Computed values

Formula & Symmetry & experimental value & Theory & Remark & Result \\
\hline
In1 La2 Ni2 & P4/mbm & - & r²SCAN, for the best-conducting or the mean polarisation & above a zero of ε1 at 1.18 eV that is too damped to count & energy of the lowest plasmon for the best-conducting or the mean polarisation 12.27 eV \\
CdZnO2 & Pmn21 & - & r²SCAN, at 0 K, by one route & - & spontaneous polarisation 63.8 μC/cm² \\
As1 P1 & P3m1 & As1 P1 (alloy, Cmce): band gap 0.23 eV (FTIR absorption) & HSE06 & - & calculated least direct gap 1.95 eV \\
Rh2O3(II) & - & - & r2SCAN & - & shear modulus 124 GPa; Young's modulus 320 GPa \\
Au3Sn4 & R-3m & - & r2SCAN & - & root-mean-square Fermi velocity 10.13 10⁵ m/s; plasma frequency along a 6.61 eV; plasma frequency along b 6.61 eV; plasma frequency along c 5.37 eV \\
Al1 Cu1 In2 Li2 Te6 & I-42d & - & r2SCAN & - & formation energy -0.66 eV/atom \\
Ni3TeO6 & R3 & ordered moment 1.93 μB (for Ni, 1.5 K, neutron powder diffraction) & r²SCANh & the magnetic order is undecided & largest atomic moment 1.69 μB; magnetisation 0.00 T; lead of parallel spins over the best other order -10 meV per magnetic atom \\
Cr3 N1 & P6322 & - & PBEsol & - & density 7.14 g/cm³; energy above competing phases 28 meV/atom; states at Fermi level 0.90 per eV per atom \\
K1 Li1 Te1 & P63/mmc & - & HSE06+D3 & - & calculated band gap 3.55 eV \\
F4 O2 Rb2 W1 & P-1 & - & r2SCAN & - & bulk modulus 28 GPa \\
B3 MgS & - & - & r2SCAN & - & lattice thermal conductivity along a at 300 K by the Boltzmann equation in r2SCAN 43.36 W/(m K); lattice thermal conductivity along b at 300 K by the Boltzmann equation in r2SCAN 43.36 W/(m K); lattice thermal conductivity along c at 300 K by the Boltzmann equation in r2SCAN 43.36 W/(m K); free path beyond which half of the heat is carried at 300 K by the Boltzmann equation in r2SCAN 66.2 nm; mean lattice thermal conductivity with one isotope of each element at 300 K by the Boltzmann equation in r2SCAN 46.05 W/(m K); share of the heat-carrying phonons' scattering that is by four-phonon collisions at 300 K by the Boltzmann equation in r2SCAN 11.7 % \\
Br5 Sn2 Tl1(310) surface & I4/mcm & - & r²SCAN+rVV10 & - & surface energy 0.26 J/m2 \\